DFT results

We ran PBE on LaCl₃ in P6₃/m, hexagonal (using the LaBr₃ cell parameters) and found that its nearest-neighbor distance averaged over all atoms is 3.005 Å and its Cl-site bond length averaged over the 11 nearest neighbours is 3.466 Å.
We ran PBEsol on RbCuTiN₂ in P4̄m2, tetragonal ([001] axis strained uniaxially by -0.75%) and found that its calculated direct gap Eg,dir is 1.209 eV.
When ordered Ta₀.₂₅Nb₀.₇₅N in Pmm2, orthorhombic ((001)-plane biaxial strain: +4.5%) is calculated with PBEsol, the energy relative to the unstrained structure is 93.74 meV atom⁻¹ and the avg. in-plane stress (+ = tension) is 29.52 GPa.
We ran PBEsol on ReFePt₂ in Pmmm, orthorhombic (remark: not the ground state) and found that its calculated energy gap is 0.00 eV.
When wurtzite HgTe ((112̄0)-plane biaxial strain: -1.5%) is calculated with LDA (remark: without LO-TO splitting), the highest Γ-point phonon frequency is 146 cm-1. When HgTe (zinc blende, F-43m) is measured, the highest zone-centre phonon is 116 cm⁻¹ (film, 1.5 K, resonant Raman scattering).
We ran LAK on A15 Nb3Pb in Pm-3n (remark: doubtful: the average over energy may be far from the value at the Fermi level itself, and can even change the other way) and found that its density of electronic states g(E) within roughly 0.2 eV on either side of the Fermi level is 1.229 states/eV per atom.
When Sr₂GaTaO₆ in I4/m, tetragonal is calculated with HSE06@PBE, the calculated direct gap Eg,dir is 6.022 eV.
We ran MACE-MPA-0 (machine-learned potential) on SrCaO2 in R-3m and found that its elastic stiffness coefficient c44 is 62.66 GPa, its polycrystalline Poisson's ratio ν (Hill average) is 0.226, its longitudinal wave speed cL in a polycrystal is 6.460 km/s, its speed of sound (shear waves, polycrystal) is 3.843 km/s and its Debye temperature from elastic constants is 504.7 K.